DFT results

LDA predicts that LiInPI (R3m) (remark: doubtful: it includes the strain energy of another functional's geometry) has an E_form of -0.67 eV per atom.
PBE+D3 gives In4TeSe2S (P3m1, No. 156) an E_form of -0.48 eV per atom.
GGA-PBEsol gives Sr2SbNbTe6 (P-3m1, No. 164) an E_form of -0.55 eV per atom.
r²SCAN predicts that rutile SnO2 (P42/mnm) (remark: doubtful: it includes the strain energy of another functional's geometry) has an E_form of -1.88 eV per atom. Measurements on SnO2 (P42/mnm) find a formation enthalpy of -138.8 kcal/mol, or -2.006 eV/atom (rutile).
PET-OMAD-S (machine-learned potential) gives PbSi2C2Sn (P3m1) an E_form of 0.45 eV per atom.
PBE+U predicts that EuB2TiO6 (R-3) has an E_form of -3.21 eV per atom.
GGA-PBEsol predicts that HGaO2 (Pnnm, No. 58) has an E_form of -1.65 eV per atom. In the lab, HGaO2 (Pnma) shows a formation enthalpy of -705.1 kJ/mol (powder, from solubility measurements and heat-capacity entropy).
LDA gives Ba2SnSi2O8 (P4bm, No. 100) an E_form of -2.98 eV per atom.
LDA predicts that PtS (P4_2/mmc, No. 131) (remark: doubtful: it includes the strain energy of another functional's geometry) has an E_form of -0.53 eV per atom. Experimentally, it has a formation enthalpy of -82.5 kJ/mol (298 K).
optB88-vdW gives InGa5PSb5 (Pmm2, No. 25) (remark: doubtful: it includes the strain energy of another functional's geometry) an E_form of -0.13 eV per atom.
MACE-MPA-0 (machine-learned potential) predicts that LiCaCu4 (Cmmm) has an E_form of -0.12 eV per atom.
GGA-PBEsol gives Cs2MnCuI6 (P-3m1, No. 164) (remark: doubtful: it includes the strain energy of another functional's geometry) an E_form of -1.07 eV per atom.
GGA-PBE gives a 2D sheet of WZrS4 an E_form of -1.00 eV per atom.
GGA-PBE gives Mg2Cu2S3Se (P3m1, No. 156) an E_form of -0.69 eV per atom.
AM05 predicts that TiCrSb2 (P-3m1, No. 164) (remark: doubtful: it includes the strain energy of another functional's geometry) has an E_form of -0.16 eV per atom.
PET-OMat-S (machine-learned potential) gives HfZr (P-6m2, No. 187) an E_form of 0.00 eV per atom.